Simulation summary

In4Ga4P5As3 [Cm], 58% unlike-species pairs, Cm ordering
functional: PBE
computed minimum direct energy gap: 0.246 eV

CsBiF6 [R-3], under biaxial strain of +0.5% in the (0001) plane
functional: r2SCAN+rVV10
computed minimum direct energy gap: 3.397 eV

B3As2Sb [P3m1], -1.6% uniaxial strain along [0001]
functional: HSE06@PBE
computed minimum direct energy gap: 2.193 eV

cubic BaSnO3 [Pm-3m]
functional: PBE0@PBE
computed minimum direct energy gap: 3.152 eV
observed: smallest direct gap 3.57 eV (cubic perovskite, single crystal, 300 K, STEM-EELS)

Sr2ZrSnO6 [I4/m], -1.6% uniaxial strain parallel to [001]
functional: HSE06@PBE
computed minimum direct energy gap: 6.151 eV

Al2InGaTeSe3, sheet, +1% biaxial strain in its plane
functional: LDA
computed minimum direct energy gap: 1.847 eV

CuSbTe2 [Pnma]
functional: B3LYP
computed minimum direct energy gap: 1.560 eV

TeI, 2D form, biaxially strained in plane by -1.5%
functional: r2SCAN
computed minimum direct energy gap: 1.053 eV

ScAl2N3 [Cm], -1.2% uniaxial strain parallel to [100]
functional: GLLB-SC
computed minimum direct energy gap: 5.786 eV

GaAlB2N4 [Cm], under biaxial strain of -3% in the (100) plane
functional: GW (G0W0 from PBE)
computed minimum direct energy gap: 5.519 eV

La2PbS4 [I-42d], -2.4% biaxial strain in the (110) plane, other dimensions held
functional: PBE0@PBE
computed minimum direct energy gap: 3.928 eV

rutile CoF2, keeping the MnF2 lattice
functional: r2SCANh
computed minimum direct energy gap: 3.903 eV
max. atomic spin moment ms: 2.801 μ_B
observed: unstrained CoF2 (rutile, P42/mnm): ordered moment 2.57 μB (powder, for Co, neutron diffraction)

Ga3B3N5As [Cm], +0.8% uniaxial strain parallel to [100]
functional: HSE06@PBE
computed minimum direct energy gap: 1.468 eV

anatase (TiO2), C2/c before relaxation
functional: PBEsol
computed minimum direct energy gap: 2.414 eV
observed: smallest direct gap 3.5 eV (anatase)

SiGe [Ama2], -0.8% uniaxial strain along [100]
functional: GFN1-xTB (tight binding)
remark: doubtful: the gap is so narrow that the bands may be crossed or inverted
computed minimum direct energy gap: 0.210 eV

Na2La2Ti3O10 [I4/mmm], under biaxial strain of +4.5% in the (001) plane
functional: r2SCAN
computed minimum direct energy gap: 2.568 eV
observed: unstrained Na2La2Ti3O10 (I4/mmm): band gap 3.5 eV (powder)

InGaO3 [R32], keeping the InAlO3 lattice
functional: HSEsol
computed minimum direct energy gap: 3.865 eV
observed: unstrained InGaO3 (β-Ga2O3 type, C2/m): band gap 3.3 eV (approximate)

CdSb [Pbca]
functional: LAK
computed minimum direct energy gap: 0.543 eV

Pb2GeSi5 [Cm], keeping the Sn2GeSi5 lattice
functional: LAK
remark: doubtful: the gap is so narrow that the bands may be crossed or inverted
computed minimum direct energy gap: 0.061 eV

Sn4GeS3Te2 [R3m]
functional: HSE03
remark: doubtful: the gap is so narrow that the bands may be crossed or inverted
computed minimum direct energy gap: 0.244 eV

InGa2AlS6 [R3]
functional: HSE06@PBE
computed minimum direct energy gap: 2.325 eV

Mg5ZnO6 [P31m]
functional: HSE06@PBE
computed minimum direct energy gap: 4.683 eV

Zn2STe [P3m1]
functional: r2SCAN0
computed minimum direct energy gap: 2.249 eV

InPS4 [I-4], under biaxial strain of -1.5% in the (100) plane
functional: PBEsol
computed minimum direct energy gap: 2.256 eV
observed: unstrained InPS4 (I-4): band gap 3.44 eV